Calculated properties

Calculations on orthorhombic PbSc2S4 [No. 62] with r2SCAN+rVV10 yield a mass per unit volume of 4.71 g/cm^3, a formation energy ΔEcp relative to the most competing phases of -13 meV per atom and a crystal binding energy relative to isolated atoms of 5.19 eV per atom. In experiments on PbSc2S4 (orthorhombic), the density is 4.711 g/cm³ (X-ray density).

Calculations on Cd2Ti4N3 [P-3m1] with r²SCAN yield a bulk elastic modulus of 154 GPa.

Calculations on LaAu2Ge2 [I4/mmm] with r²SCAN yield a mass per unit volume of 10.75 g/cm^3, a crystal binding energy relative to isolated atoms of 4.35 eV per atom and a Fermi-level density of states of 0.27 per eV per atom.

Calculations on hexagonal CsZnAs [No. 194] with GGA-PBE yield a cell volume per atom of 31.8 Å³/atom.

Calculations on trigonal Zr2Nb2Pb2C3 [No. 164] with r²SCAN yield a cell volume per atom of 17.4 Å³/atom.

With r2SCAN+U, we obtain for orthorhombic BeAlCrO4 [No. 62] a magnetization M of 0.00 μ_B/atom.

Calculations on FeNiSi2 [P21] (no spin) with r²SCAN yield a modulus of elasticity in shear of 128 GPa and an E-modulus of 324 GPa.

Calculations on HfIr2Pd [P4/mmm] with r²SCAN yield an E_form of -0.77 eV per atom.

With r2SCAN+rVV10, we obtain for half-Heusler MnNiSb a magnetization M of 1.35 μ_B/atom. Experiment gives it a saturation moment per atom of 1.317 μB (half-Heusler, MgAgAs-type C1b, single crystal, 2 K, SQUID-VSM magnetometry).

Calculations on monoclinic RbCrCl3 [No. 15] with r2SCAN+U+rVV10 yield a cell volume per atom of 26.0 Å³/atom.

With GGA-PBE, we obtain for Ca2CuO2Br2 [I4/mmm] an E_form of -1.90 eV per atom.

Calculations on MnAs2O5 [P1] with TASK yield a calculated TASK band gap indirectness (E_dir − Eg) of 0.03 eV.